DFT results

With DD-r2SCANH with spin-orbit coupling, we obtain for SrGeO3 (Pm-3m) a bandgap difference (lowest direct − fundamental, DD-r2SCANH) of 0.69 eV.
With r2SCANh, we obtain for trigonal Cu$_{2}$Li$_{4}$Se$_{3}$ (P-3m1) a computed direct band gap of 2.08 eV, a theoretical density of 4.31 g/cm3 and a formation energy ΔE$_{cp}$ relative to the most competing phases of 16 meV/atom.
Experiment gives BiAgP2S6 (P-1) a band gap of 1.7 eV (powder, 295 K, diffuse reflectance). With HSE, we obtain for triclinic BiAgP$_{2}$S$_{6}$ (P-1) a computed direct band gap of 2.13 eV.
With GGA-PBEsol, we obtain for tetragonal InSrBa$_{2}$O (P4/mmm) an average volume per atom of 30.3 A^3/atom.
Calculations on BaNdB8 (Cmmm) with GGA-PBE yield an average volume per atom of 11.6 A^3/atom.
Calculations on YZr2CuGa2 (Cmcm) with r²SCAN yield a computed E$_{gap}$ of 0.00 eV.
Calculations on BeMn3O4 (I-42m) with r2SCAN+U yield a net magnetic moment μ of 0.00 Bohr magnetons per atom.
Experiment gives UO3 (δ, Pm-3m) a formation enthalpy of -290 kcal/mol (298 K, solution calorimetry). Calculations on orthorhombic UO$_{3}$ (Pnma) (spin-unpolarized) with r²SCAN yield an enthalpy of formation of -3.23 eV/atom.
With r2SCAN+rVV10, we obtain for trigonal NbCrMnO$_{6}$ (P312) a largest local moment of 2.49 μB, a saturation magnetic polarisation J$_{s}$ of 0.00 T and an energy gain of the FM state over the most stable alternative spin configuration of -7 meV per magnetic atom.
With r²SCAN, we obtain for tetragonal Ca$_{2}$RbH$_{5}$ (I4/mcm) a net magnetic moment μ of 0.00 Bohr magnetons per atom.
Calculations on tetragonal Mn$_{4}$NaAsTe$_{3}$ (P4mm) with HSE yield a computed E$_{gap}$ of 1.91 eV.
Calculations on orthorhombic perovskite CoYO$_{3}$ with GGA-PBE yield a bulk modulus K of 197 GPa.